Calculated properties

* SrCaTiSnO6 in Pmmm, No. 47: GGA-PBEsol mean atomic volume 12.4 Å^3/atom
* NiPt in P-6m2, No. 187: GGA-PBEsol mean atomic volume 13.1 Å^3/atom
* Al3Ga5N8 in I-4m2, No. 119: r²SCAN mean atomic volume 11.0 Å^3/atom
* GeSiO4 in P2_1, No. 4: GGA-PBEsol mean atomic volume 15.5 Å^3/atom
* SnSSe in C2/m, No. 12: MACE-MPA-0+D3(BJ) (machine-learned potential) mean atomic volume 23.8 Å^3/atom
* Zn3CdSe4 in P-43m, No. 215: PET-OMAD-S (machine-learned potential) mean atomic volume 23.7 Å^3/atom
* reidite (ZrSiO4) in I41/a: MACE-MPA-0 (machine-learned potential) mean atomic volume 10.3 Å^3/atom [expt.: volume 9.81 Å³/atom (diffraction)]
* Pd in Fm-3m: GGA-PBEsol mean atomic volume 14.5 Å^3/atom [expt.: volume 14.75 Å³/atom (diffraction)]